Calculations on Cs3BAs2 [C2/c] with the RPA on the volume (on r2SCAN's orbitals) yield a RPA atomic volume of 38.66 Å3/atom.
Calculations on vanadium molybdenum oxide (VMo2O6) [P42/mnm] with the RPA on the volume (on r2SCAN's orbitals) yield a RPA atomic volume of 10.90 Å3/atom.
Calculations on intermetallic Ti2Mn4Al3 [P-3m1] with the RPA on the volume (on r2SCAN's orbitals) yield a RPA atomic volume of 13.98 Å3/atom.
With the RPA on the volume (on r2SCAN's orbitals), we obtain for SrSi7N10 [Pc] a RPA atomic volume of 11.87 Å3/atom.
Calculations on orthorhombic perovskite yttrium orthoscandate with the RPA on the volume (on r2SCAN's orbitals) yield a RPA atomic volume of 12.22 Å3/atom.
Calculations on yttrium gallium oxide (Y3GaO6) [Cmc21] with the RPA on the volume (on r2SCAN's orbitals) yield a RPA atomic volume of 13.15 Å3/atom.
Calculations on Bi6SbO12 [R-3] with the RPA on the volume (on r2SCAN's orbitals) yield a RPA atomic volume of 15.08 Å3/atom.
With the RPA on the volume (on r2SCAN's orbitals), we obtain for magnesium gallium fluoride (MgGaF5) [C2221] a RPA atomic volume of 10.96 Å3/atom.
Calculations on thorium osmium boride (ThOs2B2) [Fddd] with the RPA on the volume (on r2SCAN's orbitals) yield a RPA atomic volume of 15.08 Å3/atom.
Calculations on Hf5BN4 [I4/m] with the RPA on the volume (on r2SCAN's orbitals) yield a RPA atomic volume of 11.90 Å3/atom.
With the RPA on the volume (on r2SCAN's orbitals), we obtain for sphalerite-type cadmium(II) telluride a RPA atomic volume of 34.39 Å3/atom. Measurements on CdTe (F-43m) find a volume of 34.01 Å³/atom (diffraction).
With the RPA on the volume (on r2SCAN's orbitals), we obtain for Cu6I5Br [Cm] a RPA atomic volume of 26.85 Å3/atom.
Calculations on Ca2Sn3O8 [C2/m] with the RPA on the volume (on r2SCAN's orbitals) yield a RPA atomic volume of 13.81 Å3/atom.
Calculations on Al11O15N [Cm] with the RPA on the volume (on r2SCAN's orbitals) yield a RPA atomic volume of 9.30 Å3/atom.
Calculations on FeB-type TiSi [Pnma] with the RPA on the volume (on r2SCAN's orbitals) yield a RPA atomic volume of 14.88 Å3/atom.
Calculations on trithorium tetranitride [R-3m] with the RPA on the volume (on r2SCAN's orbitals) yield a RPA atomic volume of 16.96 Å3/atom. In experiments on it, the volume is 16.94 Å³/atom (diffraction).